Simulation summary

r2SCAN meta-GGA predicts that HfNbSi [P3m1, no. 156] (remark: without LO-TO splitting) has a highest-frequency Γ mode without LO–TO splitting of 409 cm-1. r2SCAN meta-GGA gives AuGa2 [Fm-3m] (+1.2% uniaxial strain along [001]) a softest optical mode frequency at q = 0 (negative if unstable) of 133.4 cm-1. As measured, Al0.5In0.5P (alloy, F-43m) has a smallest direct gap of 2.61 eV (film, 6e+17 carriers per cm³, p-type cladding layer in laser structure, photoreflectance). HSE06@PBE predicts that InAlP2 [P3m1] has a calculated E_gap of 2.17 eV. Measurements on PbS (Fm-3m) at ambient pressure find a density of 7.5 g/cm³ (300 K). Measurements on PbS (galena, Fm-3m) at ambient pressure find a = 5.936 Å. DFT (PBEsol) predicts that galena (PbS) [Fm-3m, no. 225] (external pressure of 3 GPa) has an a of 5.807 Å, a crystallographic density Dx of 8.115 g/cm^3, a mean nearest-neighbour (NN) spacing of 2.904 Å, a minimum first-shell distance around S of 2.904 Å, a longest center-to-vertex distance in the S coordination polyhedron of 2.904 Å and a change in cell volume of -4.537 %. DFT (PBEsol) gives B1 CaSe a V/N of 25.2 Å³/atom. PET-OMAD-S (machine-learned potential) predicts that L12 CuPd3 has a G_VRH of 48.31 GPa, a Young's modulus (Voigt–Reuss–Hill average) of 133.0 GPa, a frequency of the highest optical mode at Γ in the computed cell of 237.8 cm-1, a ΔE_mix vs. Fm-3m Pd and Fm-3m Cu of -52.06 meV atom⁻¹, a Poisson's ratio (Hill) of 0.377 and an aggregate compressional wave velocity VP of 4.608 km s⁻¹. As measured, unstrained InP (F-43m) has a volume of 25.03 Å³/atom (diffraction). GFN1-xTB (tight binding) predicts that zinc blende InP (biaxial ε∥ = -0.75%, (001) plane) has a V/N of 26.5 Å³/atom. In the lab, TaC (Fm-3m) at ambient pressure shows an electron–phonon coupling constant of 0.62. r2SCAN meta-GGA predicts that rock salt TaC (external pressure of 15 GPa) has an electron-phonon coupling parameter of 0.830 and an electronic mean free path ℓ at 300 K of 4.608 nm. PBE0@PBE predicts that InAl2P3 [I-4m2] has a calculated lowest direct bandgap of 3.173 eV. DFT-LDA gives NaInO2 [R-3m, no. 166] (uniaxial ε_[0001] = +1%, ε⊥ = 0) (remark: doubtful) a hole conductivity effective mass (directional harmonic mean) of 1.401 m_0. DFT (PBEsol) gives GaInBP3 [P3m1] a crystallographic density Dx of 4.250 g/cm^3, a mean nearest-neighbour (NN) spacing of 2.196 Å, an a of 3.726 Å, a unit-cell edge length c of 9.371 Å and an average distance from the In site to its 4 nearest neighbors of 2.452 Å. DFT (PBEsol) predicts that VNbCB [P3m1, no. 156] has a bulk modulus K of 279 GPa. PBEsol on HSE06 bands+SOC gives CsAu [Pm-3m] (+2.4% biaxial strain in the (110) plane) an electron mobility (directional average, 300 K) of 140.0 cm²/Vs, an average electron mobility in the strained plane at 300 K of 140.7 cm²/Vs, an out-of-plane component of the electron mobility μn under in-plane strain (300 K) of 138.7 cm²/Vs, a direction-averaged hole drift mobility at 300 K of 285.2 cm²/Vs, a hole mobility at 300 K averaged over directions in the strained plane of 276.9 cm²/Vs and a hole mobility μh normal to the plane of strain at 300 K of 301.8 cm²/Vs. HSE06@PBE gives AlB2N2P [I-4m2, no. 119] (uniaxial ε_[100] = -3.6%, ε⊥ = 0) a calculated E_gap of 1.45 eV. Measurements on YC2 (I4/mmm) at ambient pressure find a volume of 13.95 Å³/atom (diffraction). r2SCAN meta-GGA gives tetragonal YC2 (external pressure of 3 GPa) a V/N of 13.6 Å³/atom. DFT (PBE) predicts that MgCu2-type SrPt2 has a V/N of 20.4 Å³/atom. optB88-vdW gives LaRu2Si2 [I4/mmm] an E_f of -0.84 eV/atom. DFT (PBEsol) gives AlB3N4 [P-4m2, no. 115] (biaxial ε∥ = -1.5%, (100) plane) a unit-cell edge length c of 7.660 Å, a crystallographic density Dx of 3.559 g/cm^3, a mean nearest-neighbour (NN) spacing of 1.605 Å, a minimum first-shell distance around Al of 1.801 Å, a longest center-to-vertex distance in the Al coordination polyhedron of 1.810 Å and a strain along the (100) plane normal of 0.467 %. In the lab, Nb (Im-3m) at ambient pressure shows a volume of 17.98 Å³/atom (diffraction). PET-OMat-S (machine-learned potential) predicts that body-centered cubic Nb (external pressure of 20 GPa) has a V/N of 16.6 Å³/atom. HSEsol predicts that half-Heusler ZrCoSb [F-43m, no. 216] has a calculated lowest direct bandgap of 2.553 eV. When LaAg (Pm-3m) is measured, the C44 is 20.9 GPa (270 K, elastic constant measurement) and the Debye temperature is 125 K (cubic, calorimetric). DFT (PBEsol) predicts that LaAg [Pm-3m] has an elastic tensor component C44 of 23.93 GPa, a Poisson's ratio (Hill) of 0.389, an aggregate compressional wave velocity VP of 3.156 km s⁻¹, a polycrystalline transverse sound velocity of 1.347 km s⁻¹ and a Debye characteristic temperature from elastic data of 152.2 K. r2SCAN meta-GGA predicts that rock-salt MgS [Fm-3m] (-1.5% uniaxial strain along [110]) has a calculated E_gap of 3.37 eV. AM05 gives NiAs-type NiTe [P63/mmc] a density of states within about 0.2 eV of the Fermi energy of 0.548 states/eV per atom. DFT (PBEsol) predicts that AlCu3 [Pmmm, no. 47] has an electron-phonon coupling parameter of 0.234 and an electronic mean free path ℓ at 300 K of 20.00 nm.